rVV10 run on HfMoS2Te2 (No. 164) finished: average volume per atom = 25.0 Å^3/atom
r2SCAN run on rubidium potassium selenide (RbKSe) (No. 62) finished: average volume per atom = 36.1 Å^3/atom
MS2 run on WRu2Pd (P4/mmm) finished: average volume per atom = 14.1 Å^3/atom
PET-MAD-S 1.6 (machine-learned potential) run on potassium lithium zirconium fluoride (KLiZrF6) (No. 149) finished: average volume per atom = 15.9 Å^3/atom
LDA run on h-BN (P63/mmc) finished: average volume per atom = 8.4 Å^3/atom; vs measured: volume = 9.04 Å³/atom (diffraction)
optB88-vdW run on D019 Ti3Sn (P63/mmc) finished: average volume per atom = 17.8 Å^3/atom
PBEsol+U run on vanadium indium fluoride (VInF3) (No. 221), (111) in-plane biaxial strain of -2% finished: average volume per atom = 14.3 Å^3/atom
HISS run on hafnium germanide (Hf2Ge) (No. 140), (001) in-plane biaxial strain of -1% finished: average volume per atom = 18.9 Å^3/atom
HISS run on B1 ScP finished: average volume per atom = 18.7 Å^3/atom; vs measured: volume = 18.74 Å³/atom (diffraction)
Stillinger-Weber (force field) run on Cd4ZnS4Te (No. 44) finished: average volume per atom = 25.3 Å^3/atom
r²SCAN+D3(BJ) run on ZrTi2SSe5 (No. 8) finished: average volume per atom = 22.7 Å^3/atom
SevenNet-l3i5 (machine-learned potential) run on Ti2SiC (No. 123), [100] axis strained uniaxially by +0.5% finished: average volume per atom = 13.6 Å^3/atom
GAM run on GaAl4BAs6 (No. 8) finished: average volume per atom = 22.2 Å^3/atom
BLYP run on Mg2Y2LuIn (P-3m1) finished: average volume per atom = 27.2 Å^3/atom
r2SCAN run on Zr-Ti-Ga compound Zr4TiGa (No. 123) finished: average volume per atom = 20.9 Å^3/atom
optB86b-vdW run on CuGaSn (P4/nmm) finished: average volume per atom = 19.4 Å^3/atom